KTaN2 [I-42d] by r2SCAN meta-GGA -> mean atomic volume 18 Å^3/atom
NaFeCoAs2 [Pmmn] by r2SCAN meta-GGA -> mean atomic volume 19 Å^3/atom
orthorhombic MoGe$_{2}$ by r²SCAN+rVV10 -> mean atomic volume 16 Å^3/atom; vs experiment: volume 15.65 Å³/atom (diffraction)
InKAt$_{4}$ [Pnna, orthorhombic] by r2SCAN meta-GGA -> mean atomic volume 49 Å^3/atom
CsLaS2 [R-3m] by DFT (PBE) -> mean atomic volume 33 Å^3/atom
AuKSe [Cmcm, orthorhombic] by r²SCAN+rVV10 -> mean atomic volume 29 Å^3/atom; vs experiment: volume 29.27 Å³/atom (diffraction)
Al$_{4}$Zr$_{2}$C$_{5}$ [R$\bar{3}$m, rhombohedral] by DFT (PBE) -> mean atomic volume 12 Å^3/atom; vs experiment: Al4Zr2C5 (R3m): volume 11.86 Å³/atom (diffraction)
NbFeO$_{4}$ [I4$_{1}$md, tetragonal] by r²SCAN+rVV10 -> mean atomic volume 11 Å^3/atom; vs experiment: NbFeO4 (P2/c): volume 10.82 Å³/atom (diffraction)
Ta2VCo [Fm-3m] by r2SCAN meta-GGA -> mean atomic volume 15 Å^3/atom
Nb$_{4}$SrO$_{6}$ [P4/mmm, tetragonal] by r2SCAN meta-GGA -> mean atomic volume 13 Å^3/atom
Fe$_{2}$CdS$_{4}$ [I$\bar{4}$, tetragonal] by r2SCAN meta-GGA -> mean atomic volume 23 Å^3/atom
MnMgRb$_{2}$F$_{6}$ [P4/mmm, tetragonal] by r²SCAN+U -> mean atomic volume 14 Å^3/atom
NiCu$_{2}$K$_{2}$O$_{4}$ [C2/m, monoclinic] by r2SCAN meta-GGA -> mean atomic volume 16 Å^3/atom
In$_{2}$BaO$_{4}$ [Fd$\bar{3}$m, cubic] by r2SCAN meta-GGA -> mean atomic volume 16 Å^3/atom; vs experiment: In2BaO4 (P21/c): volume 14.68 Å³/atom (diffraction)
half-Heusler SnNiTi by r2SCAN meta-GGA -> mean atomic volume 17 Å^3/atom; vs experiment: volume 17.47 Å³/atom (diffraction)
MgTlI$_{3}$ [Pm$\bar{3}$m, cubic] by r2SCAN meta-GGA -> mean atomic volume 38 Å^3/atom
Na$_{2}$S [Pmm2, orthorhombic] by r2SCAN meta-GGA -> mean atomic volume 23 Å^3/atom; vs experiment: Na2S (Fm-3m): volume 23.39 Å³/atom (diffraction)
PdO$_{2}$ [Pnma, orthorhombic] by DFT (PBE) -> mean atomic volume 11 Å^3/atom
Sn$_{3}$Ir$_{3}$Hf$_{2}$Lu [I$\bar{4}$m2, tetragonal] by r2SCAN meta-GGA -> mean atomic volume 22 Å^3/atom
Mo2ReAlSi5 [I4mm] by r2SCAN meta-GGA -> mean atomic volume 13 Å^3/atom
HSCl [P-4] by r²SCAN+D4 -> mean atomic volume 19 Å^3/atom
ThZr2O6 [P-31m] by r2SCAN meta-GGA -> mean atomic volume 14 Å^3/atom
SrMnO3 [P63mc] by r²SCAN+U -> mean atomic volume 13 Å^3/atom; vs experiment: SrMnO3 (P63/mmc): volume 11.64 Å³/atom (diffraction)
BiUThN [P4/nmm, tetragonal] by r2SCAN meta-GGA -> mean atomic volume 25 Å^3/atom
Sr3FeOsO7 [I4mm] by r²SCAN+U -> mean atomic volume 13 Å^3/atom
Fe$_{2}$YSrO$_{5}$ [P4/mmm, tetragonal] by r2SCAN meta-GGA -> mean atomic volume 12 Å^3/atom
Ag$_{2}$K$_{4}$O [I4/mmm, tetragonal] by r2SCAN meta-GGA -> mean atomic volume 34 Å^3/atom
ZrSiO [P4/nmm, tetragonal] by DFT (PBE) -> mean atomic volume 13 Å^3/atom
ScLiI$_{4}$ [C2, monoclinic] by DFT (PBE) -> mean atomic volume 68 Å^3/atom
WMnZnBr$_{7}$ [C2/m, monoclinic] by r²SCAN+U+rVV10 -> mean atomic volume 29 Å^3/atom
KTl2PdCl5 [Imm2] by r²SCAN+rVV10 -> mean atomic volume 28 Å^3/atom
TaFeBa$_{2}$O$_{6}$ [Fm$\bar{3}$m, cubic] by r2SCAN meta-GGA -> mean atomic volume 13 Å^3/atom